crystal  space group  case  functional  computed band gap [eV]  observed
rhombohedral PtMn3  R-3m, #166  -  hybrid DFT (HSE06)  0.0  PtMn3 (cubic L1_2, Pm-3m): band gap 0 eV (metallic, no gap)
Ca4AlAs  P4/mmm  -  HISS  0.0  -
BaScSi  P4/nmm  -  mBEEF  0.0  -
monoclinic AlGaInPTe3  Cm, #8  -  hybrid DFT (HSE06)  0.9  -
AgZnGe  F-43m  -  rev-vdW-DF2  0.0  -
orthorhombic SiC (silicon carbide)  Imm2, #44  -  GW (G₀W₀@HSE06)  1.5  SiC (phase not stated): band gap 3.26 eV
HfZrO4  P-4m2  +4.5% shear strain between [001] and [110]  DFT-PBEsol  4.2  -
monoclinic Ga3Au3SSe5  Cm, #8  cell parameters taken from In3Ga3SSe5  HSE06+D3(BJ)  0.0  -
monoclinic Ga2AlPO7  Cm, #8  -  WC  4.0  -
trigonal AlNH2  P3m1, #156  cell parameters taken from GaNH2  HSE06+D3(BJ)  5.6  -
tetragonal Bi2O2Se (bismuth oxyselenide)  I4/mmm, #139  ε_[100] = +1%, uniaxial  DFT (LDA)  0.2  -
trigonal HfSiCSn  P3m1, #156  -  HISS  0.0  -
1T-hafnium disulfide  -  -  GW (G₀W₀@PBE)  2.2  band gap 1.7 eV
tetragonal Zn2Ti3Si  P4/mmm, #123  cell parameters taken from Ti3Zn2Ga  LAK  0.0  -
triclinic ordered AgCd0.5Zn1.5AlS4  P1, #1  -  hybrid DFT (HSE06)  3.1  -
ZrSn2S3Se3  P3m1  -  HSE06+D3(BJ)  1.0  -
monoclinic ordered Mg0.25Hg0.25Zn0.25Cd0.25Te  Cm, #8  (010) plane strained biaxially by -1%  DFT-PBEsol  0.6  -
tetragonal ZnNbSc2  P4/mmm, #123  -  DFT-PBEsol  0.0  -
RuAu3  Pm-3m  on the lattice of RuPt3  DFT-PBEsol  0.0  -
tetragonal Ca2Ba2P2O  I4/mmm, #139  cell parameters taken from Ba2Sr2P2O  AM05  0.7  -
monoclinic InAg2  C2/c, #15  -  HISS  0.0  -
orthorhombic Pt2CsFr3H4  Amm2, #38  (100) plane strained biaxially by -1.5%  HISS  2.3  -
monoclinic SnSr2S3  C2/c, #15  -  DD-r2SCANH  3.0  -
cubic CdO (cadmium oxide)  Pm-3n, #223  -  AM05  0.3  CdO (Fm-3m): optical gap 2.5 eV